Calculated properties

formula & symmetry & system & functional & remark & result & experimental value \\
\hline
Pb$_2$TiHfO$_6$ & P4/mmm, no. 123 & - & HSE06 & - & computed band gap 3.6 eV & - \\
LaScO$_3$ & C2/m, no. 12 & under biaxial strain of -1.5% in the (100) plane, other dimensions fixed & MACE-MPA-0 (machine-learned potential) & - & energy relative to the unstrained structure 6.287 meV/atom; ⟨σ$_∥$⟩ (tension positive) -4.205 GPa & - \\
orthorhombic WSnO$_4$ & - & (010)-plane biaxial strain: +2.4% & HSE06@PBE & - & computed band gap 2.6 eV & unstrained WSnO4 (α, orthorhombic, Pnna): band gap = 1.7 eV \\
MnCoNi$_6$ & P4/mmm, no. 123 & (001)-plane biaxial strain: +0.8% & PBEsol & - & net magnetization 1.1 μB/atom & - \\
Sn$_3$Si & P$\bar{4}$m2, no. 115 & (100)-plane biaxial strain: -3% & PBE0 & doubtful: the step to a band edge, which was taken from another method's bands, may not hold here & computed band gap 0.5 eV & - \\
In$_2$GaAlSbAs$_3$ & Pmm2, no. 25 & [010] axis strained uniaxially by +2% & PBEsol & - & energy relative to the unstrained structure 2.442 meV/atom; uniaxial stress (tension positive) 1.528 GPa & - \\
BN & Fmm2 & -2.4% uniaxial strain along [100] & rev-vdW-DF2 & - & electron effective mass 0.46 m_e & - \\
BaSrZrHfO$_6$ & Pmmm, no. 47 & - & PBEsol & - & d$_{max}$ from Sr to its first coordination shell 2.932 angstrom & - \\
marcasite-type FeSe$_2$ & - & - & PBE & - & bulk modulus B$_0$ 116 GPa & bulk modulus = 114.1 GPa (marcasite type (ferroselite), single crystal, 298 K, third-order Birch-Murnaghan fit, pressure derivative fixed at 4.6, X-ray diffraction under pressure) \\
InGaSe2 & I222 & +2% biaxial strain in the (001) plane & PET-MAD-S 1.6 (machine-learned potential) & - & energy relative to the unstrained structure 4.220 meV/atom; ⟨σ$_∥$⟩ (tension positive) 1.236 GPa & - \\
NaCl-type InAs & - & - & PET-OMAD-S (machine-learned potential) & - & volume 23 Å3/atom & InAs (F-43m): volume = 27.79 Å³/atom (diffraction) \\
cubic CsGeI3 & Pm-3m & - & PET-OMAD-S (machine-learned potential) & - & volume 40 Å3/atom & CsGeI3 (R3m): volume = 42.79 Å³/atom (293 K, diffraction) \\